Simulation summary

r2SCAN+rVV10 predicts that Bi1 Lu1 O4 in P4/nbm has a volume per atom of 12.5 Å^3/atom.
r2SCAN+rVV10 predicts that Ge7N8 in Cm has a volume per atom of 13.4 Å^3/atom.
r2SCAN meta-GGA predicts that Ca1 O5 Re1 Tl1 in Cmcm has a formation enthalpy of -2.09 eV atom⁻¹.
r2SCAN meta-GGA gives the (311) surface of B2 Ru5 Ti2 W1 in P4/mbm a WF of 4.53 eV.
r2SCANh gives Ir15 La16 O48 Tb1 in P$\bar{1}$ a crystal density of 9.79 g/cc and an E$_{hull}$ (compound itself excluded from the hull) of 45 meV per atom.
HSE06 hybrid DFT predicts that F7 Nb1 Xe1 in P$\bar{1}$ has a theoretical smallest direct gap of 5.03 eV.
derived from HSE06, and from the study of a defect (r2SCAN, against HSE06's band edges, with one trapped carrier's self-interaction removed) gives substitutional beryllium on the aluminum site in Al10 Ca2 Ga4 O32 Sr10 Te1 in I$\bar{4}$ a ΔE between dopant acceptor level E$_A$ and nearest band edge of 1.14 eV.
r2SCAN meta-GGA predicts that Be7 Hg1 Po8 in C2 has a volume per atom of 26.7 Å^3/atom.
DFT (PBEsol) predicts that Al1 Be1 Lu1 O4 in Pnma has a formation enthalpy of -3.19 eV atom⁻¹.
r2SCAN meta-GGA predicts that the (10$\bar{1}$0) surface of Na1 Nb1 Te2 in P6$_3$/mmc has a specific surface energy of 0.45 J m⁻².
r2SCAN meta-GGA gives Hf2 N3 Y2 in C2/m a magnetic moment per atom of 0.00 Bohr magnetons per atom.
r2SCAN meta-GGA gives the (11$\bar{1}$) surface of Ag2 Hf1 Mg1 O4 in C2/c a VBM depth below vacuum of 5.37 eV.
r2SCAN meta-GGA gives Mn1 Si5 Th3 in P$\bar{6}$2c a volume per atom of 20.6 Å^3/atom.
r2SCAN meta-GGA gives YBiO3 in R3c an ion-clamped dielectric constant (r²SCAN) of 4.87.
r2SCAN meta-GGA predicts that Ho1 Na1 Se2 in R$\bar{3}$m has an ion-clamped dielectric constant (r²SCAN) of 5.47.
r2SCAN+rVV10 gives N1 Zr1 in P6$_3$/mmc (no spin) a volume per atom of 12.0 Å^3/atom. In the lab, N1 Zr1 (Fm-3m) shows a volume of 11.99 Å³/atom (diffraction).
r2SCAN meta-GGA gives the (111) surface of B20 FeGe in P2$_1$3 a specific surface energy of 1.27 J m⁻².
r2SCAN+rVV10 gives B38 Li1 N38 in P$\bar{3}$ a volume per atom of 8.7 Å^3/atom.
r2SCAN+rVV10 predicts that Cd2 In8 Pb1 Se20 Zn4 in P1 has a crystal density of 5.55 g/cc, an E$_{hull}$ (compound itself excluded from the hull) of 38 meV per atom and an atomization energy per atom of 3.18 eV atom⁻¹.
HSE06 hybrid DFT predicts that Cu1 Li3 O3 in P4$_2$/mnm has a theoretical smallest direct gap of 3.09 eV.
r2SCAN meta-GGA predicts that Cu1 F3 Sr2 Te1 in P4/nmm has a volume per atom of 18.8 Å^3/atom.
r2SCAN meta-GGA gives the (100) surface of Al1 Ni6 V3 in P2$_1$/m a specific surface energy of 2.44 J m⁻².
r2SCAN+rVV10 predicts that BeF2 in R-3m has a crystal density of 1.34 g/cc, an E$_{hull}$ (compound itself excluded from the hull) of 38 meV per atom and an atomization energy per atom of 5.37 eV atom⁻¹. Measurements on BeF2 (amorphous) find a density of 1.986 g/cm³ (298 K). Measurements on BeF2 (β-cristobalite, Fd-3m) find a cohesive energy of 359.4 kcal/mol.
r2SCAN meta-GGA predicts that Mg2 N8 Ti5 in C2/m has a magnetic moment per atom of 0.00 Bohr magnetons per atom.
r2SCAN+U+rVV10 gives the (20$\bar{1}$) surface of Cu6 K1 O8 in C2/m (remark: perhaps lowered by a distortion) a specific surface energy of 0.47 J m⁻².
DD-r2SCANH with spin-orbit coupling predicts that Li6 Mg4 Se2 Si2 Sr1 Te2 in R$\bar{3}$m has an energy by which the lowest direct gap exceeds the band gap with the DD-r2SCANH functional of 0.87 eV.
r2SCAN meta-GGA predicts that Ta3Co2Au3 in P4/mmm has a magnetic moment per atom of 0.00 Bohr magnetons per atom.
r2SCAN meta-GGA gives Bi4Ti3O12 in R-3 a magnetic moment per atom of 0.00 Bohr magnetons per atom.
HSE06 hybrid DFT gives Tl2Ge2O7 in C2/m a theoretical smallest direct gap of 2.30 eV and a theoretical band gap including spin-orbit coupling of 1.94 eV.
r2SCAN meta-GGA predicts that the (105) surface of Be1 Fe4 Si1 Ti1 W1 in I4$_1$md (no spin) (remark: may be polar) has a specific surface energy of 3.58 J m⁻².
r2SCAN meta-GGA gives Al1 Au1 Pd2 in P4/mbm a modulus of rigidity (G) of 66 GPa and an elastic modulus (E) of 174 GPa.
HSE06 hybrid DFT gives ScP in F-43m a theoretical bandgap energy of 2.42 eV. In experiments on ScP (Fm-3m), the band gap is 1.1 eV (p to d gap).